Crystal, Symmetry, System, Theory, Remark, Result, measured
ordered Mo0.5W0.5N, P-6m2, under biaxial strain of +2.4% in the (10-10) plane, r2SCAN meta-GGA, -, density of states within about 0.2 eV of the Fermi level 0.552 states/eV per atom, -
hexagonal DyH3O3, P63/m, -, DFT (PBE), -, density 5.649 g/cm³; mean distance to the nearest neighbour 1.182 Å; lattice constant a 6.385 Å; lattice constant c 3.555 Å; mean distance from the Dy site to its 15 nearest neighbours 2.583 Å, "density 5780 kg/m³ (hexagonal), a = 6.26, c = 3.56 Å (hexagonal)"
ordered AlSe0.75S0.25, P3m1, "(0001) plane strained biaxially by +3%, remaining dimensions unchanged", revPBE+D3(BJ), -, mean electron effective mass 0.69 electron masses, -
Sn3PtS7Se, R3m, +1% uniaxial strain along [0001], PW91, doubtful, mean electron effective mass 0.53 electron masses, -
Ti2Te3S, -, "sheet, +3% biaxial strain in its plane", WC, -, "energy relative to the unstrained cell 9.048 meV/atom; mean in-plane stress, positive in tension 1.696 N/m", -
AlB2-type ZrB2, -, -, DFT (PBE), -, volume 10.2 Å³ per atom, volume 10.18 Å³/atom (diffraction)
TaNbCN, P3m1, -, PET-OMat-S (machine-learned potential), -, lowest optical phonon at the zone centre (negative if imaginary) 95.21 cm⁻¹, -
Ge, P43212, -0.75% uniaxial strain along [110], GFN1-xTB (tight binding), -, volume 22.3 Å³ per atom, unstrained Ge (P43212): volume 20.45 Å³/atom (diffraction)